rubidium sodium beryllium fluoride RbNaBeF4 (P6_3, No. 173), in the KNaBeF4 lattice by MS2 (remark: doubtful) => reciprocal of the direction-averaged inverse hole effective mass 6.036 m_0
InAl4As4Sb (Imm2, No. 44) by MACE-MPA-0 (machine-learned potential) => lowest zone-centre optic mode frequency (negative when imaginary) 52.13 cm⁻¹
indium fluoride InF3 (R-3c, No. 167) by r2SCAN meta-GGA => lowest zone-centre optic mode frequency (negative when imaginary) 117.4 cm⁻¹, mean electronic dielectric constant ε∞ 2.225, directionally averaged long-wavelength refractive index 1.492, extraordinary minus ordinary refractive index 0.016; vs measured: refractive index 1.453 (at 589 nm, only one index listed)
PbCaFeTaO6 (F-43m, No. 216) by RPBE => highest spin moment of any atom 4.069 μ_B
Ca2Sc2CAs2 (P-6m2, No. 187), +1.2% uniaxial deformation along [0001] by PET-MAD-S 1.6 (machine-learned potential) => lowest zone-centre optic mode frequency (negative when imaginary) 71.27 cm⁻¹
In5NP2As2 (R3m) by HSE03 => computed Eg 0.00 eV
platinum manganese antimonide PtMnSb (I-4m2, No. 119) by AM05 (remark: not the ground state; doubtful: it includes the strain energy of another functional's geometry) => enthalpy of formation -0.10 eV/atom
TiSi7C8 (P3m1) by GFN1-xTB (tight binding) => volume 11.3 Å3/atom
cubic GaAs by r2SCAN meta-GGA => electron band mass 0.05 m_0; vs measured: electron mass 0.067 m_e (cubic, 300 K)
InAl5P3As3 (Cm, No. 8) by GFN1-xTB (tight binding) => ΘD (elastic) 324.3 K
CdZnO2 (P3m1), -0.75% biaxial strain in the (0001) plane by DFT (PBEsol) => strain perpendicular to the (0001) plane 0.745 %
diamond cubic Si (Fd-3m) by MACE-MPA-0 (machine-learned potential) (remark: without LO-TO splitting) => highest phonon wavenumber at q = 0 (without LO–TO splitting) 424 cm⁻¹; vs measured: highest zone-centre phonon 520 cm⁻¹ (Raman scattering)
Li4Fe4As3Bi (P4mm, No. 99), ferromagnetic configuration by AM05 => volume 15.0 Å3/atom
RuCu2Al6 (Cmcm) by DFT (PBEsol) => enthalpy of formation -0.21 eV/atom
1T-PtSe2 by PBE+D3(BJ) => lowest zone-centre optic mode frequency (negative when imaginary) 159.1 cm⁻¹
BiPd (Cmc21), -0.8% biaxial strain in the (100) plane by DFT (PBEsol) => a-axis lattice constant 8.868 angstrom, b 7.139 angstrom, c lattice constant 10.51 angstrom, density 12.60 g/cc, avg. NN distance rNN 2.851 angstrom, minimum distance from Bi to its nearest neighbors 2.827 angstrom; vs measured: BiPd (Cmc21): a = 8.707, b = 7.203, c = 10.662 Å (diffraction, on the paper's own axes); unstrained BiPd (sobolevskite, P63/mmc): density 11.88 g/cm³ (X-ray density)